DFT results

formula  symmetry  case  measured  functional  remark  result
In4NP2Sb  No. 115  -  -  HSE03  -  calculated bandgap 0.0 eV
CaTlAlS4  Cmcm  -  -  r²SCAN  -  formation energy -1.2 eV per atom
Pd3Ge  No. 140  -  -  GGA-PBEsol  -  formation energy -0.5 eV per atom
YWN3  No. 6  -  -  PET-MAD-S 1.6 (machine-learned potential)  without LO-TO splitting  highest optical phonon frequency at Γ 924 cm-1
NiCuAs  No. 216  -  -  GGA-PBEsol  -  formation energy -0.1 eV per atom
MnRe3Ga4Si4  No. 107  uniaxially strained by +3% along [110]  -  HSE  -  calculated lowest direct band-gap energy E_dir 0.881 eV
AuAg4Sn  Pm  -  -  r²SCAN  -  density of electronic states g(E) within roughly 0.4 eV on either side of the Fermi level 0.255 states/eV per atom
GeSiO4  No. 65  -  -  vdW-DF-cx  -  cell volume per atom 9 Å^3/atom
TiMo2SiC2  No. 194  -  -  GGA-PBEsol  -  single-crystal elastic constant C33 388.9 GPa; single-crystal elastic constant C44 189.4 GPa; ν (Hill average) 0.276; polycrystalline longitudinal elastic wave velocity v_l 7.953 km/s; polycrystalline shear wave velocity 4.427 km/s; θ_D from the mean sound velocity 649.9 K
Li2MgBr3Cl  No. 38  -  -  PET-OMat-S (machine-learned potential)  -  bulk modulus 21 GPa
1T-NbTe2  P-3m1  -0.5% uniaxial strain along [1-100]  -  HSE06+D3(BJ)  -  density of electronic states g(E) within roughly 0.2 eV on either side of the Fermi level 0.496 states/eV per atom; mean carrier speed at the Fermi energy 5.871 10⁵ m/s; ΔE vs. the undeformed cell 0.195 meV atom⁻¹; uniaxial stress (+ tensile, − compressive) -0.518 GPa
Ag3Sn  No. 221  -  Ag3Sn (Pmmn): volume 18.49 Å³/atom (diffraction)  LDA  -  cell volume per atom 17 Å^3/atom
Cd4Zn2Se5Te  No. 156  under 1 GPa  -  HSE  -  calculated bandgap 0.8 eV
WMo3S8  P-6m2  -  -  HSE06+D3(BJ)  -  electron band mass 0.51 mₑ
Ti2MoAl3  Cmmm  -  -  HSE  -  formation energy -0.4 eV per atom
PdPtF6  No. 148  -  volume 13.11 Å³/atom (diffraction)  OFR2  -  cell volume per atom 13 Å^3/atom
Au3NbSe4  No. 215  -  -  LDA  -  hole eff. mass (directional harmonic avg.) 0.443 mₑ
HgZnTe2  No. 115  +1.5% (001) biaxial strain  -  r²SCAN  -  ΔE vs. the undeformed cell 2.182 meV atom⁻¹; average in-plane normal stress (+ tensile, − compressive) 0.745 GPa
Ga3AlN3As  P3m1  +2.4% shear strain between [1-100] and [11-20]  -  HISS+SOC  -  density of electronic states g(E) within roughly 0.2 eV on either side of the Fermi level 0.047 states/eV per atom; ΔE vs. the undeformed cell 2.037 meV atom⁻¹; σ_shear 2.147 GPa
Hf5Au  No. 65  -  -  r²SCAN  without LO-TO splitting  highest optical phonon frequency at Γ 152 cm-1
Cu2SiSe3  No. 44  -  Cu2SiSe3 (β, monoclinic, Cc): density 5.237 g/cm³ (X-ray density)  r²SCAN  -  unit cell dimension a 3.890 Å; lattice parameter b 11.55 Å; c 5.534 Å; crystal density 5.239 g cm⁻³; average nearest-neighbor distance ⟨d_NN⟩ 2.327 Å; average distance between Si and its 4 nearest neighbours 2.343 Å
K2LiInBr2Cl4  No. 1  -  -  GGA-PBEsol  -  calculated bandgap 3.3 eV
Cd4Bi2O  No. 139  -  -  GGA-PBEsol  without LO-TO splitting  highest optical phonon frequency at Γ 258 cm-1
RbAg2AuS2  No. 12  -1.6% (010) biaxial strain  -  r²SCAN  -  min. optical phonon freq. at Γ (imag. as negative) 49.02 cm-1; average high-frequency dielectric constant 5.040; n_∞ (orientational average) 2.245
ZrCu2Si2  Fmmm  -  -  r2SCAN+SOC  -  calculated bandgap 0.0 eV
BaSrTe2O8  No. 148  -  -  GGA-PBEsol  -  cell volume per atom 17 Å^3/atom
Nb3Cu2  No. 139  -  -  vdW-DF2  -  density of electronic states g(E) within roughly 0.2 eV on either side of the Fermi level 0.625 states/eV per atom
RbBrF2  No. 194  applied [0001]–[1-100] shear of +1.5%  -  r²SCAN  -  ΔE vs. the undeformed cell -0.029 meV atom⁻¹; σ_shear -0.020 GPa
BeHgCdS3  No. 44  -  -  r2SCAN50  -  calculated bandgap 4.4 eV
HfTa2Pt2S10  No. 12  -1.5% (100) biaxial strain  -  r2SCAN+D3(BJ)  without LO-TO splitting  highest optical phonon frequency at Γ 380 cm-1
ScAuCu  Cmcm  -  -  LDA (VWN)  -  density of electronic states g(E) within roughly 0.2 eV on either side of the Fermi level 0.533 states/eV per atom
Sr6AlFeO2  No. 225  uniaxially strained by -1.5% along [111], zero transverse strain  -  r²SCAN  doubtful  uniaxial stress (+ tensile, − compressive) -1.367 GPa